crystal; space group; case; measured; method; remark; computed smallest direct gap [eV]
tetragonal TiSnS₄; I4̄m2, #119; -; -; DFT-PBEsol; -; 0.476
tetragonal BaSrHf₂O₆; P4/mmm, #123; -; -; DFT-PBE; -; 4.097
rhombohedral SrHfCO; R3m, #160; -2.4% (0001) biaxial strain; -; RPBE; -; 0.770
Cd2InAlO5; P63/mmc; -; -; HSE06@PBE; -; 1.930
SiS2; P21/c; +1.5% biaxial strain in the (100) plane, other dimensions held; -; B3LYP; -; 4.710
tetragonal Pb₂ZrTiO₆ (PZT 50/50); P4mm, #99; -; -; DFT-PBE; -; 2.891
GaAlAs2; P-4m2; -; -; GW (G₀W₀@PBEsol); -; 1.752
hexagonal CO₂ (carbon dioxide); P6₂22, #180; -; -; DFT (LDA); -; 6.282
ZrSiO4; Cmmm; -; -; HSE06@PBE; -; 3.345
Mg2CdSn5Se8; Pm; -; -; DFT (LDA); -; 0.671
trigonal Tl₂Ga₂SSe₃; P3m1, #156; -; -; HSEsol; doubtful: the step to a band edge, which was taken from another method's bands, may not hold here; 0.648
orthorhombic CdSeO₃ (cadmium selenite); Pnma, #62; shear strain of +3.38% between the [010] and [100] directions; -; DFT-PBEsol; -; 3.327
rhombohedral LuAl₂BO₆; R32, #155; -; -; HSE06@PBE; -; 5.525
trigonal Sc₂AlN₃; P3̄m1, #164; -0.8% axial strain in the [0001] direction; -; PBEsol0; -; 3.669
InAlP2; P-4m2; +2% uniaxial strain along [001]; Al0.5In0.5P (alloy, F-43m): smallest direct gap = 2.61 eV (film, 6e+17 carriers per cm³, p-type cladding layer in laser structure, photoreflectance); DFT-HSE06; -; 2.476
BN; P-6m2; +3% biaxial strain in the (0001) plane; BN (hexagonal (layered), P63/mmc): smallest direct gap = 6.42 eV (film, 300 K, photocurrent excitation spectroscopy); HSE06@PBE; -; 5.582
W₂Se₃Te; -; two-dimensional crystal, under an in-plane biaxial strain of +0.8%; -; DFT-HSE06; -; 1.829
ilmenite-type sodium bismuthate; -; -; -; DFT-PBEsol; -; 1.358
rutile germania; -; shear strain of +2.25% between the [100] and [001] directions; unstrained GeO2 (rutile, P42/mnm): band gap = 4.68 eV (10 K, optical absorption); HSE06@PBE; -; 2.958
monoclinic Ge₄SSe₃; Pm, #6; -; -; DFT-HSE06; -; 1.584
tetragonal In₄Ga₃AlN₈; P4̄, #81; +3% (001) biaxial strain; -; HSE06@PBE; -; 1.522
trigonal Sr₃SiSe; P3m1, #156; -; -; r2SCANh; -; 1.336
tetragonal Cu₄TiS₄; I4̄2m, #121; -4.5% (001) biaxial strain; -; DFT-HSE06; -; 2.731
CsPbI3; Pm-3m; on the lattice of CsPbBr3; -; DFT-PBEsol; -; 0.408